DFT results

| formula | symmetry | case | experimental value | functional | remark | atomic volume [Å^3/atom] |
|---|---|---|---|---|---|---|
| AlSn3C3N | Pm | - | - | PET-OMat-S (machine-learned potential) | - | 15.1 |
| InScO3 | P63/mmc | - | - | LDA | - | 12.3 |
| Zr2AlC | R3m | - | - | PBEsol | - | 17.0 |
| 3R-tantalum diselenide | - | - | TaSe2 (P63/mmc): volume 21.67 Å³/atom (diffraction) | r²SCAN+D3(BJ) | - | 22.1 |
| TiNi2Si2 | I4/mmm | - | - | BLYP | - | 13.7 |
| Ta8Pd | I4/mmm | - | - | PET-MAD-S 1.6 (machine-learned potential) | - | 17.6 |
| BaCu3 | R-3m | - | - | PBEsol | - | 20.6 |
| alpha-sodium aluminate | R-3m | - | - | SevenNet-0 (machine-learned potential) | - | 9.7 |
| diphosphorus trisulfide (P2S3) | P2_1/c | - | - | r²SCAN+D3(BJ) | doubtful: two programs disagree under rVV10 | 22.6 |
| ZrVRu2 | Fm-3m | - | - | SCAN | - | 15.2 |
| zirconium triselenide (ZrSe3) | P2_1/m | - | volume 23.89 Å³/atom (diffraction) | GFN1-xTB (tight binding) | - | 22.0 |
| Pb2HgSnS4 | Pmm2 | - | - | r2SCAN | - | 24.7 |
| In4GaP2Sb3 | R3m | ε_biax = -2% in the (0001) plane | - | LDA | - | 28.1 |
| L12 Pt3Al | - | ε_biax = +1.6% in the (110) plane | - | HISS+SOC | - | 14.7 |
| ytterbium oxychloride (YbOCl) | R-3m | at 6 GPa | - | LDA | - | 15.8 |
| γ-iron disilicide | - | ε_biax = +3.6% in the (001) plane | unstrained FeSi2 (P4/mmm): volume 12.88 Å³/atom (diffraction) | MS2 | - | 13.2 |
| silicon-III | - | at 8 GPa | Si (Ia-3) at ambient pressure: volume 18.26 Å³/atom (diffraction) | r²SCAN0 | - | 16.8 |
| Sc2Rh4Cu2B | I4/mmm | - | - | HSE06 | - | 13.6 |
| SrCaAu2Zn | Imm2 | - | - | AM05 | - | 24.3 |
| HgZnS2 | Pmn21 | - | - | PBEsol | - | 22.0 |
| BaAgGa3 | I4mm | ε_biax = +0.8% in the (001) plane | - | BLYP | - | 26.0 |
| TiTa2VC3 | R3m | - | - | BEEF-vdW | - | 11.7 |
| GaPSSe3 | P1 | - | - | PBEsol | - | 24.6 |
| NbFeCoSi | F-43m | - | - | MACE-MPA-0 (machine-learned potential) | - | 12.1 |